Computed values

## Ru4SiGe (Pmn21)
HSE06 hybrid DFT results
average volume per atom: 13.2 Å^3/atom

## wolframite-type WMgO4 (P2/c), +0.5% (001) biaxial strain
r2SCAN+rVV10 results
average volume per atom: 10.9 Å^3/atom
measured: unstrained WMgO4 (P2/c): volume = 11.00 Å³/atom (diffraction)

## trigonal Co8HfMg3 (P3m1)
MACE-MPA-0 (machine-learned potential) results
average volume per atom: 13.3 Å^3/atom

## GdY2Ag3In3 (Amm2), +1% biaxial strain in the (001) plane
PET-OMat-S (machine-learned potential) results
average volume per atom: 24.1 Å^3/atom

## Ba4SbTe2Br (I4/mmm)
DFT (PBEsol) results
average volume per atom: 41.1 Å^3/atom

## monoclinic CaAg2SiSSe3 (Cm)
MACE-MPA-0 (machine-learned potential) results
average volume per atom: 26.0 Å^3/atom

## orthorhombic Na2SeO4 (Cmcm)
PET-OMat-S (machine-learned potential) results
average volume per atom: 14.6 Å^3/atom
measured: Na2SeO4 (Fddd): volume = 13.94 Å³/atom (diffraction)

## monoclinic Cd2ZnCo2La4 (Pm), +3% (001) biaxial strain
DFT (PBEsol) results
average volume per atom: 24.3 Å^3/atom

## monoclinic HgNaTe (C2/m)
r2SCAN meta-GGA results
average volume per atom: 33.5 Å^3/atom

## orthorhombic HfNb3O8 (Pmmm), uniaxial strain ε = +2% along [100]
DFT (PBEsol) results
average volume per atom: 11.9 Å^3/atom

## tetragonal CoRb2F4 (I4/mmm), uniaxial strain ε = -1% along [110]
DFT (PBEsol) results
average volume per atom: 16.2 Å^3/atom

## Zr3SSe3Te2 (P3m1), +2.4% biaxial strain in the (0001) plane
vdW-DF-cx results
average volume per atom: 26.6 Å^3/atom

## orthorhombic ZnNiRhMn (Pmmm)
SevenNet-0 (machine-learned potential) results
average volume per atom: 13.2 Å^3/atom

## monoclinic RhCaSr2S6 (P2_1/c)
optB88-vdW results
average volume per atom: 22.9 Å^3/atom

## orthorhombic Zn6NbZr (Cmmm), Cmmm-type ordering
MACE-MPA-0 (machine-learned potential) results
average volume per atom: 16.0 Å^3/atom

## tetragonal SnZnAgNaS4 (I-4), +2% (100) biaxial strain
DFT (PBEsol) results
average volume per atom: 23.4 Å^3/atom